Computed values

Q: What does rVV10 give for Y4AsP2Se (P2/m)?
A: The volume is 24.0 Å³ per atom.

Q: What does PET-OMat-S (machine-learned potential) give for rhombohedral AsGaIn4P4 (R3m)?
A: The volume is 25.9 Å³ per atom.

Task: estimate the Tersoff (force field) result for tetragonal GeSi3 (P-4m2).
Answer: volume 20.6 Å³ per atom

Q: What does HSE06 hybrid DFT give for orthorhombic Fe2MgO3 (Immm) (remark: doubtful: this method may have relaxed the cell to another structure than the given one)?
A: The volume is 9.8 Å³ per atom.

Task: estimate the HSE06 hybrid DFT result for tetragonal Al4W (I4/m).
Answer: volume 15.2 Å³ per atom

Task: estimate the DFT (PBEsol) result for rhombohedral MgSnF6 (magnesium hexafluorostannate) (R-3).
Answer: volume 11.4 Å³ per atom

Task: estimate the EAM (force field) result for fcc gold.
Answer: volume 17.0 Å³ per atom
Measurements on Au (Fm-3m) find a volume of 16.88 Å³/atom (293 K, diffraction).

Task: estimate the DFT (PBEsol) result for hexagonal TaGe2 (tantalum digermanide) (P6222) (at 20 GPa).
Answer: volume 14.3 Å³ per atom
In experiments on TaGe2 (P6222) at ambient pressure, the volume is 15.79 Å³/atom (diffraction).

Task: estimate the r2SCAN meta-GGA result for Fr4Na4TeSe3 (I4mm).
Answer: volume 36.7 Å³ per atom

Q: What does DFT (PBEsol) give for orthorhombic Al5As3Sb2 (Imm2) (remark: doubtful: two programs disagree under PBEsol)?
A: The volume is 25.2 Å³ per atom.

Q: What does SevenNet-0 (machine-learned potential) give for trigonal CaO6SeSi (P312)?
A: The volume is 11.4 Å³ per atom.

Task: estimate the r²SCAN+rVV10 result for MoWIrNi (Fmmm).
Answer: volume 13.9 Å³ per atom